[DFT (PBE)] Pt: density of states within about 0.2 eV of the Fermi level = 1.883 states/eV per atom, mean Fermi velocity = 4.075 10⁵ m/s
[DFT (PBE)] AlGa₂Sb₃ [No. 44], uniaxial strain ε = +1% along [100]: volume = 30.2 Å³/atom
[r2SCAN meta-GGA] As₂EuFe₂ [No. 139] (remark: doubtful): density of states within about 0.2 eV of the Fermi level = 0.871 states/eV per atom, spin polarisation near the Fermi level = -17.20 %
[DFT (PBE)] AlInN₂Ti₄ [No. 187]: lattice constant a = 3.043 Å, lattice constant c = 13.86 Å, density = 5.397 g/cm³, mean distance to the nearest neighbour = 2.298 Å
[revPBE] cubic O₃SrZr, at 6 gigapascals: calculated band gap = 3.49 eV
[DFT (PBE)] ordered Na₀.₅K₀.₅Cl [No. 166], lattice fixed to that of NaAgCl₂ (remark: without LO-TO splitting): highest zone-center phonon frequency = 218 cm-1
[r2SCAN meta-GGA] Sb₂Se₂SnTe₂, freestanding sheet, uniaxial Δa/a_0 = +1.6%, with a the shortest lattice vector: mean distance to the nearest neighbour = 2.925 Å, height between the outermost atoms = 11.05 Å, shortest distance from Sb to its first shell of neighbours = 2.972 Å, longest distance from Sb to its first shell of neighbours = 3.028 Å, transverse strain in the plane = -0.396 %
[DFT (PBEsol)] MgZnSe2 [R3m], at 0.5 GPa: lattice constant a = 4.073 Å, lattice constant c = 20.08 Å, density = 4.276 g/cm³, mean distance to the nearest neighbour = 2.467 Å, mean distance from the Se site to its 4 nearest neighbours = 2.500 Å
[vdW-DF2] rhombohedral BiAlO3 [R3c], -2.4% uniaxial strain along [0001]: mean electron effective mass = 0.44 m_e
[DFT (PBE)] NbRu₄Sc₂Si₄Ta [No. 6]: volume = 15.4 Å³/atom
[DFT (PBE)] CoCu₂Ni₂Rh [No. 25]: density of states within about 0.2 eV of the Fermi level = 1.236 states/eV per atom, spin polarisation near the Fermi level = -57.82 %, largest spin moment on one atom = 1.747 μB
[MEAM (force field)] Al [No. 229]: volume = 16.8 Å³/atom; vs measured: Al (Fm-3m): volume 16.60 Å³/atom (diffraction)
[optB86b-vdW] MoS₂Se₂W, freestanding sheet, in-plane ε_xx = ε_yy = +0.75%: electron affinity = 4.25 eV
[PBE+D3(BJ)] GaInSeTe [No. 187], at 1 gigapascals (remark: without LO-TO splitting): highest zone-center phonon frequency = 283 cm-1
[rev-vdW-DF2] HfS₆Zr₂ [No. 164]: hole mass (harmonic mean over directions) = 0.701 m_e
[DFT (PBEsol)] BBa₃O₃P [No. 194], -1% (0001) biaxial strain (remark: without LO-TO splitting): highest zone-center phonon frequency = 1199 cm-1